Computed values

Crystal, Symmetry, Case, Functional, Remark, Result, measured
L10 PtMn, -, +1.6% strain applied along the [001] axis, MACE-MPA-0 (machine-learned potential), -, volume 15.0 Å³/atom, unstrained PtMn (P4/mmm): volume 14.66 Å³/atom (diffraction)
Ba2RhPd, R3m, "uniaxially strained by +2.25% along [1-100], zero transverse strain", r2SCAN+rVV10, -, "density of states within about 0.2 eV of the Fermi level 0.583 states/eV per atom; mean Fermi velocity 2.890 10⁵ m/s; energy relative to the unstrained cell 4.036 meV/atom; uniaxial stress, positive in tension 1.507 GPa", -
Ga2TeSe2, Cm, -, rVV10, doubtful: the cell and its end members may not have kept one structure, energy of mixing from Ga2Se3 and Ga2Te3 in the C2/m structure 13.75 meV/atom, -
Ni3PtAl4, Pmmm, -, LDA (VWN), -, density of states within about 0.2 eV of the Fermi level 0.352 states/eV per atom, -
NaAgFeBr4, P2/m, -, HSE, -, density 4.238 g/cm³; mean distance to the nearest neighbour 2.721 Å; lattice constant a 7.060 Å; lattice constant b 4.013 Å; lattice constant c 7.300 Å; β of the conventional cell 106.4 °, -
ZrNb2N, P4/nmm, -, r2SCAN+SOC, -, volume 15.4 Å³/atom, -
NiCd3O4, Pmmm, -, PET-OMat-S (machine-learned potential), -, highest zone-centre vibration of the computed cell 486.8 cm⁻¹, -
PdCu4, I4/m, -, r2SCAN+SOC, -, volume 12.2 Å³/atom, PdCu4 (P42/m): volume 12.44 Å³/atom (diffraction)
Cs2AsCl5, I4mm, -, TPSS, -, calculated smallest direct gap 3.554 eV, -
RaBaSe2, R-3m, in the unit cell of RaSrSe2, r²SCAN, -, calculated band gap 2.36 eV, -
NaSe, Immm, -, GGA-PBEsol, -, density of states within about 0.2 eV of the Fermi level 0.345 states/eV per atom; mean Fermi velocity 6.532 10⁵ m/s, -
Ti2Sn3S7Se3, P3m1, "uniaxially strained by +1.5% along [11-20], zero transverse strain", r2SCAN+D3(BJ), -, "energy relative to the unstrained cell 2.063 meV/atom; uniaxial stress, positive in tension 1.927 GPa", -
TiTa2V3N6, P3m1, -, r²SCAN, -, density of states within about 0.4 eV of the Fermi level 0.316 states/eV per atom, -
Cd6SSeTe4, P3m1, -, MN15, -, calculated band gap 2.01 eV, -
Sc2IrGa, Fm-3m, -, PET-OMAD-S (machine-learned potential), -, shear modulus (Hill average) 48.74 GPa; Young's modulus (Hill average) 129.4 GPa; elastic constant C11 164.2 GPa; elastic constant C12 105.2 GPa; elastic constant C44 68.23 GPa; Poisson's ratio (Hill average) 0.327, -
Pt2CuAl, Pmmm, -, HSE, without LO-TO splitting, highest zone-center phonon 300 cm-1, -
Mn (manganese), R-3m, at a pressure of 10 GPa, GGA-PBEsol, -, volume 10.0 Å³/atom, "Mn (I-43m) at ambient pressure: volume 12.21 Å³/atom (298 K, diffraction)"
CaNbO3, Imma, -, PBEsol+DMFT, -, largest lasting moment of a d shell in the paramagnet 0.261 μB; largest instantaneous moment of a d shell 1.498 μB; mass enhancement of the quasiparticles 1.306, -
ZrPt2SSe5, P3m1, "uniaxially strained by +2.25% along [0001], zero transverse strain", GFN1-xTB (tight binding), doubtful: it relaxed to a cell whose proportions differ from the given one's by over 8%; without LO-TO splitting, highest zone-center phonon 258 cm-1, -
La2TlO4F, C2/m, -, r²SCAN, doubtful, hole mass (harmonic mean over directions) 1.809 m_e, -
HgAsOSe, C2, -, DFT-LDA, -, formation energy -0.56 eV/atom, -
KGaH2, Cmcm, -, r²SCAN, -, lattice constant a 5.389 Å; lattice constant b 11.81 Å; lattice constant c 4.520 Å; density 2.559 g/cm³; mean distance to the nearest neighbour 1.904 Å, -
PbSi3Ge4, R3m, under biaxial strain of -1.5% in the (0001) plane, GGA-PBEsol, -, lowest optical phonon at the zone centre (negative if imaginary) 28.92 cm⁻¹, -
MnHfN2, P3m1, in the unit cell of ZnHfN2, r²SCAN, -, lowest optical phonon at the zone centre (negative if imaginary) 105.9 cm⁻¹, -